Relaxed structures from a DFT study of Bi on La's site in LaAlO3 (R-3c)

They can include metastable forms and reference structures, such as a clean host or a free molecule. Learned potentials proposed many of the starting structures, and made any amorphous part.

A periodic cell (Al16BiLa15O48), relaxed in r2SCAN with forces of up to 0.27 eV/Å left:
80
Lattice="-5.3688 3.0997 8.7405 -5.3688 -3.0997 -8.7405 0 -6.1993 8.7405" pbc="T T T"
Bi -5.376 -3.175 -5.507
Al -2.692 -1.558 -4.374
O -5.191 -4.631 -3.314
O -6.786 -2.456 -3.268
O -4.089 -2.161 -3.245
Al -5.36 -3.104 -2.197
La -5.36 -6.207 -1.098
O -6.629 -4.04 -1.114
O -3.947 -3.758 -1.099
La -8.052 -1.56 -1.097
O -5.535 -1.577 -1.068
La -2.681 -1.562 -1.1
Al -5.366 -0.008 -0.002
O -5.19 -7.735 1.063
O -6.784 -5.559 1.096
O -4.099 -5.276 1.103
O -7.882 -3.087 1.065
La -5.36 -3.111 1.092
O -2.501 -3.088 1.074
O -9.493 -0.905 1.125
O -4.101 -0.916 1.094
O -6.793 -0.623 1.109
O -1.414 -0.606 1.117
Al -5.359 -6.217 2.187
Al -8.052 -1.56 2.187
Al -2.682 -1.554 2.183
O -6.617 -7.164 3.254
O -3.928 -6.822 3.274
La -8.049 -4.661 3.278
O -5.541 -4.674 3.294
La -2.691 -4.661 3.275
O -9.3 -2.506 3.266
O -3.931 -2.496 3.266
O -6.624 -2.196 3.267
O -1.222 -2.155 3.26
O -8.26 -0.026 3.302
La -5.363 -0.007 3.272
O -2.869 -0.026 3.297
Al -10.728 -3.107 4.367
Al -5.363 -3.109 4.369
Al -2.673 1.535 4.363
O -7.879 -6.19 5.431
O -2.503 -6.19 5.441
O -5.193 -1.545 5.44
La -5.369 -6.222 5.454
O -9.478 -4.01 5.474
O -4.107 -4.02 5.467
O -6.79 -3.721 5.471
O -1.423 -3.714 5.462
La -8.053 -1.552 5.457
La -2.678 -1.555 5.452
O -6.779 0.638 5.456
O -4.096 0.923 5.478
Al -8.048 -4.659 6.552
Al -2.681 -4.656 6.551
Al -5.365 -0.011 6.552
O -9.307 -5.597 7.638
O -3.941 -5.593 7.633
O -6.626 -5.306 7.636
O -1.257 -5.298 7.639
La -5.37 -3.115 7.64
O -6.631 -0.939 7.629
O -3.945 -0.658 7.639
O -8.217 -3.127 7.67
O -2.846 -3.123 7.664
O -5.535 1.525 7.671
Al -8.048 -1.558 8.738
Al -2.682 -1.559 8.737
Al -5.366 3.096 8.736
La -8.054 -4.667 9.837
La -2.68 -4.653 9.839
O -5.194 -4.644 9.81
O -6.784 -2.462 9.835
O -4.099 -2.179 9.845
La -5.362 -0.012 9.829
Al -5.365 -3.11 10.921
O -6.633 -4.042 12
O -3.945 -3.754 12.013
O -5.543 -1.568 12.032
La -5.358 -3.107 14.21

A periodic cell (Al16BiLa15O48, charge -2), relaxed in r2SCAN with forces of up to 0.16 eV/Å left:
80
Lattice="-5.3688 3.0997 8.7405 -5.3688 -3.0997 -8.7405 0 -6.1993 8.7405" pbc="T T T"
Bi -5.357 -3.107 -5.483
O -5.357 -4.556 -3.412
O -6.762 -2.287 -3.181
O -3.971 -2.14 -3.111
Al -5.342 -3.105 -2.195
O -3.953 -3.977 -1.23
La -5.36 -6.212 -1.092
O -6.625 -4.036 -1.107
La -8.037 -1.554 -1.1
La -2.667 -1.566 -1.103
O -5.398 -1.668 -0.966
Al -5.367 -0.006 -0.019
O -8.062 -3.007 0.946
O -2.735 -3.038 0.949
O -1.531 -0.714 0.907
O -5.365 -7.68 0.99
O -6.805 -0.644 1.046
O -4.138 -5.3 1.061
La -5.355 -3.102 1.093
O -6.798 -5.389 1.225
O -4.143 -0.767 1.194
O -9.459 -0.73 1.212
Al -5.354 -6.201 2.2
Al -2.689 -1.56 2.178
Al -8.034 -1.539 2.184
O -1.395 -2.579 3.15
O -6.648 -2.416 3.122
O -3.823 -6.816 3.171
O -6.629 -7.111 3.271
La -8.044 -4.652 3.272
La -2.683 -4.645 3.29
O -3.995 -2.477 3.254
O -9.319 -2.436 3.278
La -5.364 0.006 3.257
O -5.404 -4.744 3.416
O -7.806 -0.088 3.409
O -2.895 -0.089 3.379
Al -2.678 1.543 4.349
Al -5.375 -3.099 4.368
Al -0.008 -3.094 4.367
O -8.032 -6.098 5.323
O -5.371 -1.448 5.314
La -5.335 -6.256 5.431
O -2.626 -6.09 5.361
La -8.068 -1.51 5.427
La -2.646 -1.524 5.401
O -6.796 -3.7 5.466
O -1.397 -3.716 5.502
O -4.069 0.939 5.482
O -9.458 -3.81 5.604
O -4.096 -3.827 5.592
O -6.724 0.853 5.6
Al -8.028 -4.644 6.559
Al -2.668 -4.649 6.567
Al -5.342 -0.005 6.55
O -6.591 -5.479 7.475
O -1.212 -5.446 7.511
O -3.922 -0.851 7.476
La -5.361 -3.102 7.641
O -9.286 -5.568 7.659
O -3.929 -5.576 7.65
O -6.621 -0.913 7.65
O -8.024 -3.222 7.813
O -2.685 -3.222 7.811
O -5.306 1.443 7.78
Al -8.048 -1.569 8.743
Al -2.69 -1.56 8.73
Al -5.369 3.085 8.737
O -5.364 -4.555 9.696
O -4.126 -2.156 9.818
La -8.084 -4.668 9.901
La -2.649 -4.696 9.861
La -5.382 0.055 9.883
O -6.79 -2.266 9.982
Al -5.357 -3.085 10.921
O -3.919 -3.885 11.872
O -6.579 -3.977 12.045
O -5.31 -1.638 12.166
Al -8.031 -4.645 13.114
La -5.365 -3.098 14.201

A periodic cell (Al16BiLa15O48, charge -2, atomic moments summing to 1.7 μB), relaxed in r2SCAN:
80
Lattice="-5.3688 3.0997 8.7405 -5.3688 -3.0997 -8.7405 0 -6.1993 8.7405" pbc="T T T"
Bi -5.32 -3.045 -5.473
O -5.202 -4.663 -3.261
O -6.807 -2.307 -3.142
O -3.976 -2.152 -3.094
Al -5.364 -3.103 -2.182
O -6.702 -4.042 -1.176
La -5.366 -6.188 -1.112
O -4.01 -3.85 -1.076
La -8.047 -1.549 -1.098
La -2.68 -1.54 -1.077
O -5.505 -1.631 -0.965
O -5.235 -7.616 0.9
O -9.322 -0.857 0.937
O -7.878 -3.044 1.014
O -2.549 -3.032 0.979
O -6.737 -5.447 1.081
La -5.368 -3.1 1.086
O -4.044 -0.784 1.093
O -1.42 -0.64 1.085
O -4.058 -5.24 1.173
O -6.704 -0.608 1.217
Al -5.367 -6.191 2.171
Al -8.056 -1.558 2.183
Al -2.678 -1.552 2.184
O -6.742 -7.091 3.152
O -9.365 -2.534 3.175
O -4.056 -2.475 3.152
O -3.918 -6.778 3.281
La -8.061 -4.661 3.268
La -2.675 -4.639 3.277
O -1.423 -2.46 3.283
O -6.713 -2.297 3.307
La -5.367 -0.012 3.283
O -5.552 -4.706 3.361
O -8.177 -0.084 3.39
O -2.864 -0.075 3.369
Al -5.368 -3.104 4.372
Al -2.683 1.542 4.367
O -7.904 -6.119 5.347
La -5.365 -6.268 5.412
O -2.496 -6.147 5.385
O -9.385 -3.907 5.444
O -4.025 -3.919 5.429
O -5.186 -1.492 5.376
La -2.62 -1.53 5.423
O -6.71 0.726 5.448
La -8.072 -1.549 5.461
O -4.054 0.943 5.543
O -6.707 -3.706 5.583
O -1.34 -3.735 5.577
Al -2.687 -4.656 6.547
Al -8.047 -4.653 6.554
Al -5.361 -0.007 6.552
O -9.405 -5.58 7.509
O -4.03 -5.591 7.526
O -6.696 -0.953 7.543
O -1.341 -5.396 7.641
La -5.369 -3.105 7.647
O -6.714 -5.42 7.655
O -2.855 -3.17 7.737
O -4.011 -0.733 7.657
O -5.53 1.481 7.714
O -8.203 -3.179 7.752
Al -5.372 -6.197 8.737
Al -0.003 -6.196 8.73
Al -8.054 -1.555 8.742
Al -2.692 -1.547 8.739
O -5.209 -4.568 9.714
La -2.669 -4.661 9.828
O -6.736 -2.352 9.842
La -8.112 -4.682 9.871
O -4.052 -2.147 9.926
La -5.375 0.064 9.869
Al -5.371 -3.105 10.918
O -6.679 -4.067 11.915
O -4.014 -3.867 12.003
O -5.495 -1.653 12.132
Al -8.046 -4.646 13.117
Al -5.369 -0.001 13.107
La -5.366 -3.101 14.2

A periodic cell (Al16BiLa15O48, charge -1, atomic moments summing to 0.9 μB), relaxed in r2SCAN with forces of up to 0.14 eV/Å left:
80
Lattice="-5.3688 3.0997 8.7405 -5.3688 -3.0997 -8.7405 0 -6.1993 8.7405" pbc="T T T"
Bi -5.36 -3.108 -5.464
O -5.366 -4.534 -3.449
O -6.772 -2.283 -3.163
O -4.016 -2.143 -3.175
Al -5.347 -3.102 -2.197
O -3.945 -3.969 -1.249
La -5.358 -6.203 -1.086
O -6.622 -4.035 -1.107
La -8.043 -1.551 -1.102
La -2.672 -1.555 -1.098
O -5.373 -1.666 -0.958
Al -10.734 -0.009 0.006
Al -5.366 -0.005 -0.012
O -8.068 -2.999 0.94
O -2.731 -3.018 0.935
O -5.363 -7.663 0.966
O -1.492 -0.68 0.984
O -4.129 -5.285 1.068
La -5.36 -3.108 1.087
O -6.806 -0.636 1.06
O -6.799 -5.379 1.237
O -9.478 -0.714 1.249
O -4.133 -0.742 1.212
Al -5.35 -6.206 2.191
Al -2.692 -1.562 2.176
Al -8.046 -1.543 2.186
O -3.844 -6.896 3.143
O -1.336 -2.508 3.132
O -6.639 -2.403 3.12
O -6.601 -7.155 3.272
La -2.688 -4.65 3.28
La -8.049 -4.645 3.273
O -9.311 -2.458 3.276
O -3.976 -2.485 3.258
La -5.355 0.006 3.27
O -5.387 -4.757 3.421
O -7.908 -0.09 3.416
O -2.811 -0.111 3.403
Al -5.373 -3.102 4.365
Al 0 -3.096 4.364
Al -2.675 1.539 4.356
O -8.041 -6.096 5.312
O -2.646 -6.086 5.344
O -5.375 -1.447 5.314
La -5.341 -6.235 5.445
La -8.052 -1.526 5.439
La -2.667 -1.543 5.428
O -6.792 -3.711 5.464
O -1.401 -3.715 5.49
O -4.083 0.934 5.472
O -9.463 -3.802 5.613
O -4.097 -3.821 5.595
O -6.746 0.854 5.612
Al -8.033 -4.646 6.556
Al -2.667 -4.647 6.563
Al -5.349 -0.001 6.553
O -6.602 -5.486 7.484
O -1.225 -5.467 7.507
O -3.929 -0.85 7.483
O -3.929 -5.577 7.648
La -5.36 -3.101 7.641
O -9.289 -5.572 7.657
O -6.617 -0.919 7.651
O -8.018 -3.215 7.807
O -2.672 -3.216 7.803
O -5.315 1.443 7.793
Al -8.051 -1.559 8.739
Al -2.685 -1.557 8.733
O -5.376 -4.551 9.691
La -2.657 -4.682 9.845
O -4.12 -2.165 9.82
La -8.063 -4.657 9.87
La -5.379 0.025 9.858
O -6.79 -2.262 9.982
Al -5.355 -3.091 10.925
O -3.912 -3.908 11.864
O -6.581 -3.999 12.039
O -5.319 -1.65 12.173
Al -8.028 -4.64 13.114
La -5.355 -3.106 14.204

A periodic cell (Al16BiLa15O48, charge -1, atomic moments summing to 0.8 μB), relaxed in r2SCAN with forces of up to 0.11 eV/Å left:
80
Lattice="-5.3688 3.0997 8.7405 -5.3688 -3.0997 -8.7405 0 -6.1993 8.7405" pbc="T T T"
Bi -5.287 -3.113 -5.433
Al -8.027 -1.576 -4.389
O -5.169 -4.583 -3.427
O -6.731 -2.382 -3.272
O -3.942 -2.18 -3.109
Al -5.347 -3.116 -2.202
O -6.7 -4.065 -1.244
La -5.335 -6.236 -1.096
O -4.033 -3.876 -1.074
La -8.03 -1.582 -1.126
La -2.657 -1.566 -1.085
O -5.532 -1.629 -1.027
Al -5.349 -0.026 -0.016
O -9.326 -0.937 0.923
O -6.661 -5.563 0.96
O -7.776 -3.114 1.041
O -2.542 -3.118 1.024
O -4.011 -0.856 1.029
O -5.161 -7.801 1.121
O -4.001 -5.361 1.142
La -5.32 -3.138 1.073
O -1.377 -0.742 1.055
O -6.682 -0.643 1.216
Al -5.344 -6.223 2.179
Al -8.04 -1.593 2.161
Al -2.653 -1.58 2.165
O -9.341 -2.591 3.132
O -6.769 -6.996 3.169
La -2.657 -4.665 3.249
O -5.545 -4.647 3.241
O -4.05 -2.432 3.156
La -8.033 -4.693 3.265
O -1.414 -2.428 3.313
O -2.793 -0.053 3.289
O -8.337 -0.046 3.286
La -5.312 -0.034 3.262
O -3.947 -6.771 3.357
O -6.714 -2.219 3.369
Al -5.344 -3.123 4.353
Al -8.03 1.542 4.36
O -3.975 -4.009 5.34
O -6.672 0.62 5.324
La -5.354 -6.275 5.401
O -7.906 -6.191 5.426
O -2.397 -6.203 5.434
O -9.361 -3.931 5.405
La -8.03 -1.576 5.446
La -2.637 -1.578 5.417
O -6.665 -3.797 5.539
O -5.139 -1.584 5.454
O -3.999 0.842 5.52
O -1.282 -3.747 5.588
Al -8.027 -4.671 6.545
Al -2.658 -4.674 6.537
Al -5.344 -0.031 6.533
O -4.02 -5.599 7.504
O -6.707 -0.908 7.53
O -9.399 -5.533 7.552
La -5.353 -3.126 7.635
O -5.533 1.529 7.598
O -6.706 -5.396 7.697
O -1.328 -5.325 7.73
O -8.171 -3.154 7.667
O -2.898 -3.147 7.654
O -4.02 -0.692 7.732
Al -8.031 -1.584 8.716
Al -2.661 -1.581 8.72
Al -5.352 3.063 8.735
La -8.039 -4.684 9.817
La -2.635 -4.689 9.836
O -5.15 -4.633 9.751
O -6.671 -2.411 9.759
La -5.362 0.02 9.845
O -3.979 -2.212 9.94
Al -5.344 -3.135 10.908
O -6.705 -4.075 11.869
O -4.038 -3.87 12.065
O -5.52 -1.654 12.079
Al -5.348 -0.031 13.073
La -5.318 -3.127 14.189

A periodic cell (Al16BiLa15O48, charge -2, atomic moments summing to 1.7 μB), relaxed in r2SCAN with forces of up to 0.17 eV/Å left:
80
Lattice="-5.3688 3.0997 8.7405 -5.3688 -3.0997 -8.7405 0 -6.1993 8.7405" pbc="T T T"
Bi -5.298 -3.109 -5.508
O -5.443 -4.703 -3.21
O -6.754 -2.289 -3.167
O -4.007 -2.22 -3.221
Al -5.331 -3.104 -2.193
O -3.899 -3.922 -1.225
La -5.332 -6.179 -1.1
La -8.026 -1.554 -1.102
La -2.681 -1.549 -1.101
O -6.6 -3.881 -1
O -5.276 -1.59 -1.028
Al -8.035 -4.643 -0.005
O -5.436 -7.621 0.933
O -1.471 -0.766 0.926
O -4.107 -5.345 1.005
O -8.162 -3.03 1.002
O -2.782 -3.048 1.02
O -6.821 -0.717 0.973
La -5.334 -3.094 1.095
O -6.779 -5.332 1.232
O -4.13 -0.748 1.233
O -9.489 -0.72 1.284
Al -5.339 -6.184 2.189
Al -8.018 -1.55 2.193
Al -2.666 -1.555 2.193
O -3.821 -6.855 3.147
O -1.313 -2.521 3.142
O -6.583 -2.369 3.102
La -8.021 -4.663 3.287
O -5.254 -4.67 3.349
La -2.671 -4.635 3.302
O -7.803 -0.032 3.345
La -5.313 0.007 3.29
O -2.74 -0.05 3.345
O -6.666 -6.871 3.363
O -9.218 -2.479 3.365
O -3.928 -2.377 3.371
Al -8.022 -7.749 4.36
Al -10.716 -3.11 4.378
Al -5.357 -3.09 4.375
O -8.122 -6.171 5.43
La -5.328 -6.228 5.428
O -2.751 -6.138 5.427
O -1.414 -3.852 5.398
O -6.802 -3.806 5.373
La -8.086 -1.515 5.417
O -5.471 -1.491 5.392
La -2.614 -1.542 5.422
O -4.082 0.838 5.411
O -9.466 -3.867 5.631
O -4.103 -3.813 5.636
O -6.749 0.848 5.632
Al -8.017 -4.648 6.566
Al -2.652 -4.648 6.577
Al -5.337 -0.001 6.565
O -6.555 -5.46 7.469
O -1.198 -5.486 7.491
O -3.895 -0.856 7.463
O -7.915 -3.156 7.741
La -5.346 -3.098 7.654
O -2.533 -3.149 7.73
O -5.208 1.486 7.748
O -9.235 -5.499 7.763
O -3.883 -5.457 7.772
O -6.573 -0.82 7.756
Al -10.715 -6.196 8.741
Al -5.348 -6.191 8.74
Al -8.025 -1.546 8.75
O -4.111 -2.274 9.737
O -5.481 -4.601 9.777
La -8.063 -4.652 9.878
La -2.596 -4.681 9.884
La -5.361 0.017 9.871
O -6.788 -2.272 10.003
Al -5.345 -3.096 10.933
O -3.916 -3.912 11.87
O -6.565 -3.91 12.134
O -5.233 -1.614 12.101
Al -8.021 -4.636 13.121
La -5.334 -3.098 14.203

A periodic cell (Al40BiLa39O120), relaxed in r2SCAN:
200
Lattice="-2.6844 -4.6495 13.1107 8.0532 7.7492 8.7405 -13.4219 1.5498 4.3702" pbc="T T T"
Bi -0.003 -0.04 3.237
La -5.373 0.005 3.28
O -2.877 -0.004 3.286
O -1.248 2.152 3.27
O 1.439 2.495 3.281
Al -2.677 1.544 4.368
Al -8.056 1.555 4.373
La -2.678 -1.534 5.46
O -6.795 0.637 5.465
O -1.429 0.638 5.472
O -9.487 0.93 5.472
O -4.108 0.927 5.469
O 1.27 0.937 5.486
O -7.886 3.105 5.46
La -5.365 3.102 5.464
O -2.514 3.105 5.452
La 0.001 3.083 5.451
O 2.86 3.105 5.463
Al 0.002 0.005 6.545
Al -10.741 0 6.56
Al -5.367 0.003 6.556
Al -2.682 4.651 6.555
Al 2.684 4.65 6.556
O -6.629 -0.915 7.647
O -1.258 -0.922 7.642
O -9.313 -0.624 7.649
O -3.945 -0.633 7.649
La -8.044 1.554 7.65
La -2.682 1.553 7.65
O -9.316 3.72 7.642
O -3.945 3.731 7.644
O 1.425 3.731 7.646
O -1.262 4.015 7.647
La 5.364 6.201 7.645
O -10.943 1.546 7.659
O -5.533 1.549 7.653
O -0.167 1.546 7.656
O -6.631 4.015 7.651
O 4.108 4.02 7.656
Al -8.053 -1.545 8.742
Al -2.684 -1.548 8.74
Al -10.749 3.103 8.741
Al -5.367 3.102 8.742
Al 0 3.101 8.739
O -1.423 -2.461 9.837
O -4.107 -2.179 9.837
O -13.249 0.013 9.818
La -10.746 0.009 9.828
O -7.886 0.002 9.834
La -5.367 0.003 9.836
O -2.519 0.004 9.83
La 0.001 0.004 9.829
O -9.475 2.184 9.826
O -4.106 2.188 9.834
O 1.263 2.188 9.835
O -6.79 2.47 9.837
O -1.422 2.472 9.838
La -2.682 4.649 9.832
La -8.055 4.651 9.835
O -5.203 4.654 9.83
O 0.164 4.654 9.83
La 2.684 4.651 9.833
O -1.425 6.838 9.838
O 3.948 6.832 9.831
O 1.261 7.12 9.837
O 6.634 7.14 9.855
Al -5.369 -3.096 10.929
Al -8.054 1.551 10.925
Al -2.683 1.553 10.927
Al 2.683 1.551 10.927
Al -5.369 6.201 10.928
Al 0.001 6.201 10.926
Al 5.366 6.208 10.928
O -3.945 -3.734 12.02
O -10.9 -1.551 12.024
O -0.167 -1.552 12.024
La -13.42 -1.547 12.023
La -8.054 -1.546 12.02
O -5.532 -1.549 12.022
La -2.685 -1.545 12.019
O -9.315 0.636 12.016
O -3.945 0.634 12.018
O 1.422 0.632 12.017
O -12.001 0.912 12.018
O -6.63 0.917 12.02
O -1.262 0.916 12.018
La -10.739 3.1 12.016
O -8.219 3.101 12.019
La -5.368 3.099 12.018
O -2.848 3.101 12.023
La 0 3.099 12.019
O 2.521 3.099 12.022
O -6.629 5.282 12.017
O -1.259 5.282 12.017
O 4.121 5.273 12.019
O -3.944 5.566 12.016
O 1.428 5.566 12.017
O -5.536 7.747 12.033
O -0.165 7.749 12.026
La -2.682 7.752 12.013
Al -2.686 -4.643 13.115
Al -10.737 0.002 13.111
Al -5.369 0.001 13.113
Al -0.001 0.001 13.113
Al -8.051 4.653 13.113
Al -2.684 4.653 13.111
Al 2.688 4.652 13.113
La -10.735 -3.096 14.205
O -7.888 -3.097 14.203
La -5.364 -3.095 14.215
O -2.511 -3.089 14.195
O -9.475 -0.911 14.206
O -4.108 -0.914 14.209
O -12.16 -0.629 14.208
O -6.792 -0.628 14.206
O -1.427 -0.624 14.206
La -2.684 1.549 14.205
O -10.575 1.554 14.201
La -8.055 1.55 14.2
O -5.205 1.554 14.203
O 0.164 1.556 14.201
La 2.682 1.552 14.206
O -6.791 3.736 14.202
O -1.423 3.741 14.206
O 3.943 3.734 14.207
O -9.474 4.021 14.209
O -4.107 4.022 14.209
O 1.261 4.022 14.206
O -7.876 6.209 14.206
La -5.365 6.199 14.206
O -2.52 6.21 14.195
La -0.001 6.202 14.205
O 2.851 6.205 14.2
O -4.128 8.39 14.231
Al -2.679 -1.556 15.302
Al -13.421 -1.548 15.3
Al -8.052 -1.547 15.296
Al -5.37 3.104 15.297
Al 0 3.103 15.296
O -14.68 -2.475 16.391
O -9.313 -2.465 16.389
O -11.998 -2.183 16.39
O -6.623 -2.181 16.387
La -10.739 0 16.391
O -8.216 0 16.393
La -5.371 0.007 16.391
O -2.859 -0.004 16.396
La -0.001 0.006 16.391
O -6.632 2.185 16.387
O -1.265 2.184 16.385
O -9.315 2.464 16.389
O -3.948 2.468 16.39
O 1.422 2.466 16.389
La -8.062 4.638 16.39
La -2.679 4.645 16.392
O 5.204 4.649 16.392
O -5.543 4.655 16.391
O -0.164 4.652 16.391
La 2.685 4.652 16.388
O -3.932 6.81 16.388
O -6.6 7.158 16.383
Al -2.686 1.549 17.484
Al -8.054 1.551 17.484
Al 2.685 1.552 17.484
Al -5.362 6.204 17.482
La -13.431 -1.545 18.585
O -12.161 0.638 18.577
O -6.792 0.638 18.576
O -1.423 0.635 18.573
O -9.476 0.921 18.578
O -4.109 0.925 18.58
O 1.263 0.924 18.581
O -7.887 3.106 18.571
La -5.366 3.101 18.578
O -2.521 3.104 18.572
La -0.001 3.103 18.575
O 2.849 3.105 18.573
O -4.112 5.287 18.58
O 1.261 5.288 18.575
O -6.797 5.582 18.568
O -1.425 5.571 18.575
Al -10.739 0 19.668
Al -8.054 4.655 19.667
Al -2.684 4.653 19.668
O -10.902 1.548 20.766
O -5.534 1.55 20.765
La -2.684 1.547 20.755
La -8.054 1.55 20.76
O -0.166 1.55 20.762
O -9.314 3.732 20.759
O -3.943 3.732 20.759
O 1.423 3.734 20.757
O -6.628 4.019 20.754
O -1.26 4.017 20.759
Al -5.369 3.103 21.852
Al 0.001 3.102 21.852
O -9.475 2.19 22.949
O -6.794 2.476 22.949
La -8.056 4.657 22.943
O -5.205 4.655 22.941

A periodic cell (Al40BiLa39O120, charge -2, atomic moments summing to 1.7 μB), relaxed in r2SCAN:
200
Lattice="-2.6844 -4.6495 13.1107 8.0532 7.7492 8.7405 -13.4219 1.5498 4.3702" pbc="T T T"
La -5.354 0.006 3.275
O -2.818 -0.013 3.301
Bi 0.089 0.046 3.276
O 1.479 2.556 3.275
Al -8.051 1.557 4.379
Al -2.675 1.561 4.37
La -2.617 -1.522 5.431
O -6.76 0.657 5.45
La 0.005 3.03 5.415
O -2.542 3.14 5.435
O 2.892 3.128 5.436
O -9.423 0.937 5.532
O -4.098 0.933 5.474
La -5.35 3.107 5.46
O -1.464 0.725 5.59
O 1.39 0.947 5.637
Al -5.351 0.004 6.548
Al 0.012 0 6.574
Al 2.688 4.647 6.551
O -6.637 -0.919 7.617
O -1.278 -0.911 7.647
O -3.955 -0.643 7.649
La -2.666 1.555 7.647
O -9.307 3.703 7.618
O -3.957 3.737 7.626
O 1.417 3.719 7.618
O -1.269 3.993 7.645
O 4.095 3.991 7.644
O -9.321 -0.641 7.669
O -10.92 1.528 7.692
La -8.039 1.55 7.651
O -5.528 1.541 7.67
O -0.154 1.529 7.717
O -6.634 4.006 7.659
O 2.518 6.185 7.674
La 5.38 6.209 7.652
Al -8.047 -1.54 8.745
Al -2.679 -1.536 8.734
Al -5.358 3.111 8.744
Al 0.012 3.105 8.739
Al -10.718 3.114 8.757
O 6.588 7.087 9.737
O -1.398 -2.431 9.822
O -4.093 -2.153 9.847
La -10.76 0.015 9.832
O -7.859 0.021 9.814
La -5.355 0.019 9.832
O -2.515 0.039 9.806
La 0.007 0.003 9.831
O -9.418 2.209 9.811
O -4.087 2.226 9.834
O 1.283 2.214 9.848
La -8.041 4.656 9.835
O -5.191 4.678 9.814
La -2.678 4.661 9.833
O 0.185 4.676 9.802
La 2.702 4.661 9.833
O -1.393 6.849 9.815
O 3.948 6.875 9.842
O -6.754 2.485 9.87
O -1.403 2.504 9.872
O 1.28 7.142 9.866
O -13.251 -0.091 9.97
Al -5.364 -3.093 10.918
Al -8.043 1.555 10.925
Al -2.681 1.569 10.926
Al -5.361 6.209 10.931
Al 0.004 6.207 10.923
Al 5.38 6.203 10.922
O -3.961 -3.757 11.974
O -10.901 -1.566 12.049
O -5.53 -1.56 12.045
O -0.171 -1.557 12.047
La -13.42 -1.545 12.021
La -8.046 -1.544 12.02
La -2.685 -1.535 12.004
O -9.332 0.63 11.983
O -3.967 0.647 11.977
O 1.414 0.622 11.997
O -6.646 0.897 12.024
O -1.268 0.915 12.018
La -10.731 3.101 12.035
La -5.366 3.121 12.03
O -2.857 3.096 12.048
La 0.004 3.109 12.018
O -6.643 5.284 11.988
O -1.278 5.274 11.979
O 4.051 5.3 11.969
O -3.955 5.555 12.028
O 1.396 5.551 12.03
O -5.529 7.746 12.006
O -0.174 7.738 12.046
La -2.687 7.759 12.012
O -12.021 0.891 12.082
O -8.204 3.086 12.051
O 2.518 3.086 12.053
Al -2.683 -4.633 13.094
Al -10.731 0.003 13.122
Al -5.366 0.019 13.109
Al 0.003 0.007 13.114
Al -8.047 4.662 13.113
Al -2.683 4.662 13.117
Al 2.693 4.664 13.111
O -2.545 -2.956 14.017
O -3.985 8.384 14.053
La -10.733 -3.096 14.205
O -7.872 -3.066 14.166
La -5.325 -3.098 14.216
O -9.448 -0.889 14.193
O -4.087 -0.825 14.19
O -6.77 -0.607 14.239
O -1.406 -0.575 14.229
O -10.553 1.568 14.195
La -8.044 1.566 14.217
O -5.209 1.602 14.163
La -2.687 1.557 14.205
O 0.192 1.583 14.173
La 2.7 1.559 14.201
O -6.775 3.781 14.212
O -1.395 3.754 14.192
O 3.973 3.763 14.193
O -9.454 4.029 14.241
O 1.289 4.044 14.236
O -4.088 4.053 14.24
O -7.919 6.226 14.156
O -2.474 6.212 14.189
La 0.011 6.212 14.203
O 2.875 6.222 14.18
O -12.124 -0.631 14.262
La -5.373 6.28 14.252
Al -13.42 -1.544 15.305
Al -8.051 -1.547 15.294
Al -2.683 -1.526 15.28
Al -10.729 3.103 15.306
Al -5.362 3.115 15.299
Al 0.011 3.112 15.293
Al -2.674 7.745 15.292
O -14.709 -2.466 16.319
O -9.348 -2.474 16.342
O -4.053 -2.333 16.329
O -12.028 -2.204 16.422
O -6.678 -2.223 16.399
La -10.743 -0.002 16.404
O -8.225 -0.018 16.419
La -5.352 -0.013 16.388
O -2.84 0.007 16.406
La 0.008 0.02 16.387
O -6.649 2.176 16.356
O -1.262 2.186 16.363
O -9.332 2.439 16.401
O -3.949 2.438 16.385
O 1.421 2.459 16.384
O -5.508 4.603 16.44
La -2.682 4.642 16.392
O -0.16 4.644 16.413
O 5.206 4.639 16.411
La -8.035 4.677 16.39
La 2.701 4.665 16.382
O -3.926 6.766 16.361
O -6.761 6.894 16.403
Al -2.675 1.545 17.482
Al -8.051 1.555 17.482
Al 2.69 1.56 17.476
Al -5.364 6.197 17.491
O -10.538 -1.526 18.55
O 2.855 3.13 18.528
La -13.47 -1.563 18.6
O -12.148 0.647 18.574
O -1.407 0.643 18.57
O -6.781 0.669 18.579
O -9.462 0.934 18.605
O -4.09 0.94 18.602
O 1.277 0.944 18.595
O -7.887 3.114 18.555
La -5.367 3.112 18.568
O -2.493 3.108 18.557
La 0.012 3.109 18.57
O -4.068 5.278 18.563
O 1.283 5.311 18.567
O -6.753 5.537 18.631
O -1.394 5.585 18.612
Al -10.735 -0.001 19.667
Al -5.361 0.006 19.663
Al -8.044 4.653 19.669
Al -2.676 4.651 19.668
La -2.679 1.538 20.746
O -9.327 3.728 20.723
O -3.954 3.719 20.729
O 1.407 3.726 20.719
O -10.901 1.537 20.783
O -5.527 1.533 20.784
La -8.045 1.556 20.757
O -6.647 3.983 20.779
O -1.272 3.999 20.765
Al -5.358 3.1 21.851
Al 0.007 3.111 21.853
O -9.454 2.211 22.929
O -5.181 4.662 22.929
O -6.761 2.471 22.969
La -8.046 4.658 22.95
